Calculated properties

SCAN run on MgPb3Sn2Se6 (space group P3m1), -1% uniaxial strain along [11-20] (remark: doubtful: the gap is so narrow that the bands may be crossed or inverted) finished: calculated smallest direct gap = 0.268 eV
r2SCAN+D3(BJ) run on ZrSe3 (zirconium triselenide) (space group P2_1/m), uniaxial [001] strain of -0.8% finished: calculated band gap = 0.6 eV; vs experimental value: unstrained ZrSe3 (ZrSe3 type, P21/m): optical gap = 1.2 eV (optical absorption)
GGA-PBEsol run on Co4Fe3Ni (space group P-4m2), at 6 GPa finished: lattice constant a = 3.421 Å, lattice constant c = 7.124 Å, density = 9.201 g/cm³, mean distance to the nearest neighbour = 2.419 Å, shortest distance from Co to its first shell of neighbours = 2.419 Å, longest distance from Co to its first shell of neighbours = 2.503 Å
r2SCAN+rVV10 run on Pt1 S4 Sn1 (space group P-3m1) finished: hole mass (harmonic mean over directions) = 1.069 m_e
DFT-LDA run on Ta7Ni (space group I4/mmm), at 3 GPa finished: density of states within about 0.2 eV of the Fermi level = 0.736 states/eV per atom
HSE run on FeCo2Ni9 (space group P4/mmm), at 4 GPa finished: net magnetic moment = 1.2 μB/atom
r2SCAN+rVV10 run on F2 O6 Sb2 Ti1 (space group P-3m1) finished: calculated smallest direct gap = 2.162 eV
vdW-DF-C09 run on C18H14N2S4 (space group P21/c), +1% biaxial strain in the (100) plane, other dimensions held (remark: doubtful) finished: mean electron effective mass = 4.02 m_e
PBEsol+SOC run on Cr1 Cu2 Pt9 (space group P4/mmm) finished: density of states within about 0.4 eV of the Fermi level = 1.020 states/eV per atom, largest spin moment on one atom = 2.298 μB, largest orbital moment on one atom, in size = 0.141 μB
GGA-PBEsol run on Ge5 Si1 Zr6 (space group C2) finished: formation energy = -0.9 eV/atom
MACE-MPA-0 (machine-learned potential) run on L12-ordered Fe3Pt finished: volume = 13 Å³/atom; vs experimental value: volume = 14.49 Å³/atom (diffraction)
HSE12 run on Al2 As2 Ga3 In1 Sb4 (space group P1), uniaxial [010] strain of +1% finished: calculated band gap = 1.2 eV
SevenNet-l3i5 (machine-learned potential) run on Fe1 Ru3 (space group I4/mmm) (remark: not the ground state) finished: volume = 13 Å³/atom
PBEsol+DMFT run on ZnV2O4 (space group I41/amd), at 6 GPa finished: largest lasting moment of a d shell in the paramagnet = 1.816 μB, largest instantaneous moment of a d shell = 2.110 μB, mass enhancement of the quasiparticles = 7.737
r²SCAN run on Al2 N2 Nb1 V3 (space group P3m1), ε_biax = +1.5% in the (11-20) plane finished: volume = 12 Å³/atom
r²SCAN run on C3 Te2 (space group Cmce) (remark: doubtful: it includes the strain energy of another functional's geometry) finished: formation energy = 1.0 eV/atom